Calculated properties

Formula & Space group & Case & Functional & Calculated band gap [eV] & measured \\
\hline
InAlPAs & Pmm2 & ε$_{biax}$ = -1.5% in the (001) plane & RPBE & 0.89 & - \\
WMoIrPt & Pmm2 & at the lattice parameters of WMoIrCu & GGA-PBEsol & 0.00 & - \\
BaSr3Cl8 & Pm-3m & - & GGA-PBEsol & 5.18 & - \\
NaCl-type scandium monosulfide & - & - & vdW-DF-cx & 0.00 & band gap 0 eV (a metal, no gap) \\
cesium hexachlorogermanate & Fm-3m & - & HSE06@PBE & 3.51 & - \\
AlB2-type yttrium diboride & - & - & LAK & 0.00 & band gap 0 eV (metallic, no gap) \\
MgZnSe$_{2}$ & P3m1 & - & GGA-PBEsol & 1.58 & - \\
GeSi$_{3}$ & P-4m2 & +4.5% [110]/[001] shear strain & HSE & 0.70 & - \\
zinc-blende BP & F-43m & -1% uniaxial strain along [111] & GLLB-SC & 1.70 & unstrained BP (F-43m): band gap 2.0 eV (298 K) \\
KLiSe & P4/nmm & ε$_{biax}$ = +1.5% in the (110) plane & GGA-PBEsol & 2.47 & - \\
YScIn$_{2}$N$_{4}$ & P4mm & - & GGA-PBEsol & 0.53 & - \\
potassium chloride & - & - & HSE & 6.50 & band gap 8.1 eV (threshold of recombination-luminescence excitation) \\
perovskite potassium magnesium hydride & - & - & DFT-LDA & 2.18 & - \\
CsCl-type AuLu & - & - & MS2 & 0.00 & band gap 0 eV (CsCl type, a metal, no gap) \\
B1 calcium selenide & - & ε$_{biax}$ = +2% in the (001) plane & GW (G₀W₀@PBEsol) & 3.61 & unstrained CaSe (NaCl type, Fm-3m): band gap 3.85 eV (single crystal, 2 K, indirect, X conduction band to Γ valence band) \\
zinc-blende silicon carbide & - & - & DFT-LDA & 1.35 & band gap 2.36 eV (3C, approximate) \\
WSiN2 & P3m1 & on the lattice of WAlN2 & r²SCAN & 0.00 & - \\
CdHgTe$_{2}$ & P3m1 & - & B3PW91 & 0.80 & - \\
Mg$_{4}$H$_{5}$F$_{3}$ & Imm2 & - & GLLB-SC & 8.26 & - \\
half-Heusler HfPtGe & F-43m & ε$_{biax}$ = +2% in the (110) plane & GGA-PBEsol & 0.86 & - \\
hexagonal lanthanum oxysulfide & P-3m1 & P = 16 GPa & PBEsol+D3 & 3.12 & - \\
ordered Rb₀.₂₅Li₀.₇₅I & Pm3̄m & - & DFT-LDA & 3.22 & - \\
Ga$_{2}$InN$_{3}$ & P3m1 & - & GW (G₀W₀@PBE) & 1.15 & - \\
NaZnP & F-43m & - & HSE06@PBE & 1.44 & - \\
Rb3AgCl4 & Pm-3m & - & PBE0@PBE & 4.19 & - \\
2H-silver cobalt oxide & P6$_{3}$/mmc & - & r²SCAN0 & 3.81 & - \\
w-BN & P63mc & - & GW (G₀W₀@PBEsol) & 6.74 & BN (hexagonal, P63/mmc): band gap 5.97 eV (single crystal) \\
In$_{2}$GaN$_{3}$ & I4/mmm & - & GGA-PBE & 0.00 & - \\
zinc-blende CdTe & F-43m & at 1 GPa & GGA-PBE & 0.69 & CdTe (zincblende, F-43m) at ambient pressure: band gap 1.49 eV (298 K, direct) \\
Sc$_{2}$InN$_{3}$ & P-3m1 & - & GGA-PBEsol & 0.95 & - \\
CaZn$_{2}$Sb$_{2}$ & P-3m1 & (0001) biaxial strain, ε$_{∥}$ = +2%, ε$_{⊥}$ = 0 & r²SCAN+SOC & 0.00 & unstrained CaZn2Sb2 (P-3m1): band gap 0.26 eV (polycrystal, thermal gap from the Seebeck maximum) \\
antifluorite lithium telluride & Fm-3m & P = 1.5 GPa & r²SCAN+rVV10 & 2.79 & - \\